crystal	space group	case	experimental value	functional	remark	result
orthorhombic ZnMg3O4	Cmmm, No. 65	at p = 6 GPa	-	HSE06	-	calculated bandgap 5.56 eV
cubic CuMoNbTi	F-43m, No. 216	biaxial ε∥ = -1%, (001) plane	-	PBEsol	without LO-TO splitting	top zone-centre optical mode 240 cm-1
tetragonal CuPd3	P4/mmm, No. 123	-	-	AM05	-	average DOS within approximately ±0.4 eV of the Fermi level 1.416 states/eV per atom
orthorhombic SnHf2	Cmmm, No. 65	biaxial ε∥ = +1%, (100) plane	-	HSE06	-	calculated bandgap 0.00 eV
tetragonal Mg3BaTe4	P4/mmm, No. 123	-	-	PBEsol	without LO-TO splitting	top zone-centre optical mode 294 cm-1
hexagonal In2AgAuO4	P-6m2, No. 187	at p = 4 GPa	-	r2SCAN	without LO-TO splitting	top zone-centre optical mode 684 cm-1
orthorhombic AlLa2Si2	Immm, No. 71	-	-	r2SCAN+rVV10	-	average DOS within approximately ±0.2 eV of the Fermi level 0.670 states/eV per atom
Hg2Zn3S3Te2	R3m	on the lattice of Cd2Zn3S3Te2	-	PET-MAD-S 1.6 (machine-learned potential)	without LO-TO splitting	top zone-centre optical mode 323 cm-1
delafossite copper indium oxide	R-3m, No. 166	-1.5% strain applied along the [11-20] axis	unstrained CuInO2 (3-layer polytype, R-3m): highest zone-centre phonon 678 cm⁻¹ (powder, Raman)	PBEsol	without LO-TO splitting	top zone-centre optical mode 658 cm-1
tetragonal Ge2SiC	P-4m2, No. 115	+2.25% strain applied along the [110] axis	-	r2SCAN	-	V/N 16.6 A^3/atom
tetragonal SrClBr	P4/nmm, No. 129	-	-	r2SCAN	-	lowest Γ-point phonon frequency excluding acoustic modes (imaginary reported as negative) 49.16 cm-1; lattice thermal conductivity (κxx + κyy + κzz)/3 at room temperature 1.529 W/(m·K); κL perpendicular to c at room temperature 1.598 W/(m·K); phonon thermal conductivity along the c-axis at room temperature 1.391 W/(m·K); direction-averaged lattice contribution to the thermal conductivity at room temperature with every element isotopically pure 1.532 W/(m·K)
Al3NP2	P63mc	-	-	HSE06	-	calculated bandgap 0.91 eV